Formula & Space group & System & Functional & Remark & Result & observed \\
\hline
LaMn2Ge2 & I4/mmm, no. 139 & - & GGA-PBE & - & lattice constant a 4.054 angstrom; c lattice constant 11.14 angstrom; calculated density 7.149 g/cc; average nearest-neighbor distance 2.598 angstrom & a = 4.19, c = 10.95 Å (single crystal, X-ray diffraction) \\
Si3Sn & P-4m2, no. 115 & +1.6% (001) biaxial strain & GGA-PBE & - & lowest optical-branch frequency at the BZ center (negative for an imaginary mode) 100.7 cm⁻¹ & - \\
AgTlTe2 & I-4m2, no. 119 & - & r2SCAN+rVV10 & - & mean density of states in a window of roughly ±0.2 eV centred on EF 0.359 states/eV per atom; Fermi-surface average of vF 8.538 10⁵ m/s & - \\
2H-SiGe & - & - & GGA-PBEsol & - & E − E(Pm) 12.99 meV per atom & - \\
BaSrTi2O6 & I4mm, no. 107 & - & r²SCAN & doubtful: it includes the strain energy of another functional's geometry & E_f -3.44 eV atom⁻¹ & - \\
glaserite-type K3NaCr2O8 & - & - & GGA-PBE & - & computed lowest direct bandgap 2.909 eV & - \\
Sb2Se2Te & R-3m, no. 166 & -1% axial strain in the [1-100] direction & PBE+D3(BJ) & without LO-TO splitting & highest optical phonon frequency at Γ 194 cm⁻¹ & - \\
PdAuSn8 & C222, no. 21 & - & WC & doubtful: it includes the strain energy of another functional's geometry & E_f -0.18 eV atom⁻¹ & - \\
TiO2-II & Pbcn, no. 60 & - & MACE-MPA-0 (machine-learned potential) & - & mean atomic volume 10.6 Å3/atom & TiO2 (P42/mnm): volume = 10.40 Å³/atom (diffraction) \\
C15 TaCo2 & - & - & LDA & - & maximum local spin moment 0.142 Bohr magnetons & - \\
Fe4Pt3Pd & Cmmm, no. 65 & under biaxial strain of +1% in the (010) plane, other dimensions fixed & PET-OMat-S (machine-learned potential) & - & elastic strain energy 3.831 meV per atom; mean in-plane stress σ∥ (positive = tensile) 4.281 GPa & - \\
rhombohedral Sb & - & under biaxial strain of -1.5% in the (0001) plane, other dimensions fixed & revPBE+D3(BJ) & - & Fermi-surface average of vF 6.230 10⁵ m/s; elastic strain energy 6.144 meV per atom; mean in-plane stress σ∥ (positive = tensile) -1.846 GPa & - \\
Ni3PdGeSi3 & Pm, no. 6 & - & GGA-PBEsol & - & mean atomic volume 12.9 Å3/atom & - \\
ScNbO4 & P-4m2 & at 10 GPa & BLYP & - & computed lowest direct bandgap 2.173 eV & ScNbO4 (monoclinic wolframite-type, P2/c) at ambient pressure: band gap = 4.8 eV (powder, UV-vis diffuse reflectance) \\
Pt2NiCu3 & P-3m1, no. 164 & -2% (0001) biaxial strain & EAM (force field) & - & elastic strain energy 9.084 meV per atom; mean in-plane stress σ∥ (positive = tensile) -6.151 GPa & - \\
MgCdWGeO6 & R3, no. 146 & - & PET-OMat-S (machine-learned potential) & - & elastic tensor component C44 44.68 GPa; ν (Hill average) 0.317; longitudinal wave velocity of the polycrystalline aggregate 5.063 km s⁻¹; vt (polycrystal) 2.622 km s⁻¹; ΘD (elastic) 372.0 K & - \\